Calculated properties

| Formula | Symmetry | Functional | V/N [Å^3/atom] | experiment |
|---|---|---|---|---|
| Ba2SrBeO4 | C2/c | r2SCAN+rVV10 | 16.4 | - |
| Mg₃In₂₈CrN₃₂ | #156 | r2SCAN | 15.3 | - |
| Rb₂BeSiTe₂Se₂ | #15 | PBEsol | 32.0 | - |
| Ti₂RuIr₂Si₂ | #122 | r2SCAN | 14.7 | - |
| Sc₂TiAl₆ | #141 | r2SCAN | 17.2 | - |
| Ti₂Al₅Si | #115 | r2SCAN | 15.1 | - |
| Ti7V2TlSnC8 | P3m1 | r2SCAN | 11.6 | - |
| Nb₂Pt₉B₄ | #123 | r2SCAN+rVV10 | 15.2 | - |
| Ca₇Mg₂Te₄Se₅ | #44 | r2SCAN | 27.6 | - |
| CdF2 | P42/mnm | HSE06 | 15.5 | CdF2 (Fm-3m): volume = 13.03 Å³/atom (diffraction) |
| Ni₆SnSb | #25 | r2SCAN | 12.5 | - |
| BiIn₂O₃F₃ | #14 | r2SCAN+rVV10 | 13.2 | - |